First-principles data

With HISS+SOC, we obtain for Sr$_4$As [Pm$\bar{3}$m] a V/N of 48 A^3/atom.
Calculations on Ti$_3$MoIr$_2$ [Cmmm] with LDA yield a V/N of 14 A^3/atom.
Calculations on SrSc$_2$HfO$_6$ [R3] with MACE-MPA-0 (machine-learned potential) yield a V/N of 13 A^3/atom.
With SG4, we obtain for La$_2$TaNb$_3$Ru$_4$ [C222] a V/N of 20 A^3/atom.
With PET-OMat-S (machine-learned potential), we obtain for Ti$_2$MoZr$_6$N$_3$ [C2/m] a V/N of 17 A^3/atom.
Calculations on RuPdNi$_2$Si$_8$ [P4/mmm] with GGA-PBEsol yield a V/N of 14 A^3/atom.
With LDA, we obtain for BaCuAlSi$_2$ [I$\bar{4}$m2] (ε_[001] = -0.8%, uniaxial) a V/N of 19 A^3/atom.
Experiment gives CaGe2O5 (P1) a volume of 11.28 Å³/atom (diffraction). With LDA, we obtain for titanite-type CaGe2O5 [C2/c] a V/N of 11 A^3/atom.
With GGA-PBEsol, we obtain for LiMg$_2$AlSe$_4$ [I$\bar{4}$] a V/N of 24 A^3/atom.
Calculations on ordered MoSe$_{1.5}$Te$_{0.5}$ [P$\bar{6}$m2] with HSE06+D3(BJ) yield a V/N of 20 A^3/atom.
Calculations on copper germanium sulfide [Imm2] (ε_[010] = -2.25%, uniaxial) with vdW-DF-cx yield a V/N of 18 A^3/atom.
With SCAN+rVV10, we obtain for ZrNbAl4 [F-43m] a V/N of 16 A^3/atom.
Calculations on Ag$_3$NbSeTe$_3$ [R3m] with r²SCAN yield a V/N of 32 A^3/atom.
With r²SCAN+D3(BJ), we obtain for niobium diphosphide [C2/m] (+1% (001) biaxial strain) a V/N of 16 A^3/atom.
Calculations on HgBe$_5$S$_3$Se$_3$ [P3m1] with PET-OMat-S+D3(BJ) (machine-learned potential) yield a V/N of 17 A^3/atom.
With LDA, we obtain for CdAl4P4Te [R3m] (-2% uniaxial strain along [11-20]) a V/N of 22 A^3/atom.
Calculations on CrGa4 [Im-3m] with HISS yield a V/N of 17 A^3/atom.
Calculations on Al$_2$CTe [P$\bar{4}$m2] with MACE-MPA-0 (machine-learned potential) (remark: doubtful: it relaxed to a cell whose proportions differ from the given one's by over 8%) yield a V/N of 19 A^3/atom.
Calculations on MnCo [Pm$\bar{3}$m] with HSE (remark: doubtful) yield a V/N of 14 A^3/atom.
With r²SCAN+D3(BJ)-ATM, we obtain for Cd3Zn2S4Se [R3m] (-0.5% uniaxial strain along [11-20]) a V/N of 23 A^3/atom.
Calculations on indium monoselenide [C2/m] (-1.5% (100) biaxial strain) with optB88-vdW (remark: doubtful: it relaxed to a cell whose proportions differ from the given one's by over 8%) yield a V/N of 27 A^3/atom.
Measurements on BaZnO2 (P3121) find a volume of 16.84 Å³/atom (diffraction). With PET-OMAD-S (machine-learned potential), we obtain for BaZnO2 [Cmcm] a V/N of 15 A^3/atom.
Calculations on Cd3MgSe4 [I-42m] with LDA yield a V/N of 27 A^3/atom.
With PET-OMAD-S (machine-learned potential), we obtain for ordered AlP$_{0.6}$As$_{0.4}$ [Imm2] (2 GPa) a V/N of 21 A^3/atom.